Computed values

Compound & Space group & Case & Method & Remark & Result & measured \\
\hline
CaCd2 intermetallic & P6/mmm, hexagonal & - & GGA-PBEsol & - & D(E) averaged from about 0.4 eV below to about 0.4 eV above EF 0.568 states/eV per atom; maximum phonon frequency at Γ (simulation cell) 193.7 cm^-1 & - \\
indium aluminum nitride (In5Al3N8) & P1, triclinic & - & r²SCAN & - & average volume per atom 13 A^3/atom & - \\
HfSiCSn & Pmm2, orthorhombic & - & MS2 & - & calculated band gap Eg 0.0 eV & - \\
BaSrHfTiO6 & Pmmm, orthorhombic & -1% biaxial strain in the (100) plane & GGA-PBEsol & - & average volume per atom 13 A^3/atom & - \\
manganese platinum oxide (MnPt3O8) & C2/m, monoclinic & +1.5% biaxial strain in the (001) plane & GGA-PBE & - & largest Pt–ligand distance in the first coordination shell 2.048 Å; out-of-plane strain ε⊥ for the (001) orientation -1.823 % & - \\
wurtzite zinc sulfide & - & -1.5% uniaxial strain along [1-100] & HSE06@PBE & - & calculated direct band gap 3.178 eV & unstrained ZnS (2H, P63mc): band gap = 3.91 eV (2 K, gap at Gamma) \\
scandium tantalum indium carbide (ScTaInC) & P-6m2, hexagonal & - & GGA-PBEsol & - & D(E) averaged from about 0.4 eV below to about 0.4 eV above EF 0.373 states/eV per atom & - \\
hafnium zirconium titanium oxide (Hf2ZrTiO8) & Pmm2, orthorhombic & - & GGA-PBEsol & - & average volume per atom 11 A^3/atom & - \\
cadmium zinc sulfide (CdZnS2) & R3m, rhombohedral & -2% biaxial strain in the (0001) plane & Stillinger-Weber (force field) & - & average volume per atom 22 A^3/atom & - \\
NiAl2 intermetallic & Immm, orthorhombic & - & RPBE & - & D(E) averaged from about 0.2 eV below to about 0.2 eV above EF 0.274 states/eV per atom; mean carrier speed at the Fermi energy 7.599 10⁵ m/s & - \\
W4SeTe7 & P3m1, trigonal & -3% uniaxial strain along [1-100] & rev-vdW-DF2 & - & σ (uniaxial, tension positive) -4.382 GPa & - \\
Sc7AlN8 & C2/m & +1.2% uniaxial strain along [100] & GGA-PBEsol & - & average volume per atom 11 A^3/atom & - \\
La2Co3 intermetallic & Cmce, orthorhombic & +1% biaxial strain in the (001) plane & GGA-PBE & - & average volume per atom 19 A^3/atom & unstrained La2Co3 (Cmce): volume = 19.59 Å³/atom (diffraction) \\
potassium sodium lead nitride (KNaPbN2) & P-4m2, tetragonal & -0.75% uniaxial strain along [110] & GGA-PBE & doubtful & D(E) averaged from about 0.2 eV below to about 0.2 eV above EF 0.131 states/eV per atom & - \\
NbZrMo2Si8 & Amm2 & - & MACE-MPA-0 (machine-learned potential) & doubtful: it relaxed to a cell whose proportions differ from the given one's by over 8% & lowest Γ-point phonon frequency excluding acoustic modes (imaginary reported as negative) 85.93 cm^-1 & - \\
CdFeSSe & Cm, monoclinic & - & GGA-PBEsol & - & net magnetic moment μ 0.0 μ_B/atom & - \\